Computed values

According to HSE06, rhombohedral Tl3Sm3NpS8 in #166 (remark: 4f levels left out) has a calculated VBM–CBM gap of 1.78 eV.
According to r2SCAN+rVV10 shifted to the HSE06 gap, orthorhombic AgInSeS in #24 has a na(589 nm) of 2.80, a refractive index for 589 nm light polarised parallel to the b-axis of 2.85 and a refractive index along the c axis at 589 nm of 2.71.
At the r2SCAN+rVV10 level, tetragonal Ag2MgAlTe4 in #82 shows an optical reflectivity R at 450 nm of 23 %, an optical reflectivity R at 550 nm of 16 %, an optical reflectivity R at 633 nm of 15 % and an optical reflectivity R at 650 nm of 14 %.
According to r2SCAN, orthorhombic SmIrIn2 in #63 has a K0 of 100 GPa.
According to r2SCAN + SOC, trigonal TlAgSeCl6 in #149 has a valence-band spin splitting of 7 meV, a conduction-electron spin splitting of 13 meV and a CB spin-splitting coefficient α of 0.14 eV Å.
At the r2SCAN+U+rVV10 shifted to the HSE06 gap level, beta-TiCl3 shows a n⊥c (λ = 589 nm) of 1.94 and a refractive index along the c axis at 589 nm of 2.18. Measurements on TiCl3 (P63/mcm) find a refractive index of 1.85 (at 700 nm, optical interference during film growth).
According to r2SCAN, monoclinic Y6RhSe5 in #12 has an Y–Rh nearest-neighbor distance of 2.72 angstrom and an Y–Se nearest-neighbor distance of 2.91 angstrom.
At the r2SCAN+rVV10 level, rock-salt BaO in Fm-3m shows a linear pressure coefficient of Eg of -44.2 meV/GPa, a calculated change in band gap per unit volumetric strain of 3.50 eV, a calculated direct-gap volume deformation potential aV of 3.50 eV and a bulk modulus of 79.2 GPa. As measured, it has a bulk modulus of 72 GPa (powder).